Computed values

crystal, space group, system, method, remark, result, experimental value
tantalum niobium oxide (TaNbO4), "Cmmm, No. 65", -, r2SCAN, -, DOS near EF (about ±0.2 eV) 0.473 states/eV per atom, -
indium arsenide (InAs), -, "+1.5% [111] uniaxial strain, lateral dimensions fixed", PBEsol, -, E_strain 1.910 meV per atom; axial stress under uniaxial loading (tensile positive) 1.480 GPa, -
PtZrS2Se2, -, "freestanding sheet, in-plane εxx = εyy = +0.8%", r2SCAN, doubtful, conduction band minimum below the vacuum level 5.3 eV, -
intermetallic MnCoPtNi5, "Pmmm, No. 47", -, PET-OMat-S (machine-learned potential), -, Voigt–Reuss–Hill shear modulus 84.22 GPa; E_VRH 218.6 GPa, -
CSi7, Cm, +0.75% biaxial strain in the (001) plane, GFN1-xTB (tight binding), -, DOS near EF (about ±0.2 eV) 0.039 states/eV per atom; E_strain 1.177 meV per atom; avg. in-plane stress (+ = tension) 1.300 GPa, -
magnesium zinc oxide (MgZn2O3), "Cmc21, No. 36", "+3% (001) biaxial strain, out-of-plane dimension fixed", PBE+D3(BJ), -, computed bandgap 1.4 eV, "MgZn2O3 (alloy, P63mc): band gap 3.99 eV (film, optical transmission)"
ZrGeO4, I-4m2, -, r2SCAN, -, CBM effective mass 0.60 m0, -
intermetallic LaPd5, "P6/mmm, No. 191", -, PBEsol, -, DOS near EF (about ±0.2 eV) 0.829 states/eV per atom, -